Simulation summary

tetragonal In3As2Sb (I-4m2) | LDA | bulk modulus 56 GPa
hexagonal AgIn (P-6m2) | r²SCAN (remark: without LO-TO splitting) | highest zone-center phonon frequency 151 cm⁻¹
ZnSe (F-43m), on the lattice of ZnS | GGA-PBEsol | mean electron effective mass 0.12 electron masses [observed: unstrained ZnSe (phase not stated): electron mass 0.16 m_e (4.2 K, photoluminescence)]
NiAs-type nickel(II) selenide | GGA-PBEsol | bulk modulus 138 GPa
cubic aurous sulfide (Pn-3m), at 1 GPa | HSE06+D3(BJ) | computed smallest direct gap 2.876 eV
rhombohedral Hf2MgB6 (R-3m) | GGA-PBEsol | volume 9.7 Å³ per atom
alpha-Zr2N2S, +1% biaxial strain in the (0001) plane | GGA-PBEsol | elastic constant C13 97.90 GPa | elastic constant C33 251.6 GPa | elastic constant C44 100.3 GPa | energy relative to the unstrained cell 3.021 meV/atom | mean in-plane stress, positive in tension 3.381 GPa | Poisson's ratio (Hill average) 0.280
Al (Fm-3m), -0.5% biaxial strain in the (110) plane | PET-OMAD-S (machine-learned potential) | energy relative to the unstrained cell 0.368 meV/atom | mean in-plane stress, positive in tension -0.733 GPa
B2 AuZn (Pm-3m) | AM05 | volume 15.2 Å³ per atom [observed: volume 15.48 Å³/atom (diffraction)]
gamma2′-AuCd | GGA-PBEsol | density 14.09 g/cm³ | mean distance to the nearest neighbour 2.891 Å | lattice constant a 4.810 Å | lattice constant b 3.065 Å | lattice constant c 4.947 Å | mean distance from the Au site to its 12 nearest neighbours 2.960 Å [observed: a = 4.764, b = 3.154, c = 4.864 Å (diffraction, on the paper's own axes); AuCd (trigonal, P31m): density 14.02 g/cm³ (298 K, X-ray density, X-ray diffraction)]
lonsdaleite silicon | GGA-PBE (remark: doubtful: it includes the strain energy of another functional's geometry) | energy relative to the diamond structure 11.57 meV/atom
rhombohedral InAlN2 (R3m), -1.6% biaxial strain in the (0001) plane | GGA-PBE | hole mass (harmonic mean over directions) 0.353 m_e
Sr3LaBi2 (Immm) | SevenNet-0 (machine-learned potential) | bulk modulus 25 GPa
trigonal CdHgTe2 (P3m1) | GGA-PBE | volume 36.6 Å³ per atom
indium(III) phosphide, -0.75% uniaxial strain along [001] | GGA-PBEsol | volume 25.3 Å³ per atom [observed: unstrained InP (F-43m): volume 25.03 Å³/atom (diffraction)]
cubic CoAuAl2 (Fm-3m) | GGA-PBEsol | elastic constant C44 79.04 GPa | Drude plasma energy (mean over directions) 5.996 eV | resistivity times mean free path, ρλ (mean over directions) 8.124 10⁻¹⁶ Ω m² | Poisson's ratio (Hill average) 0.410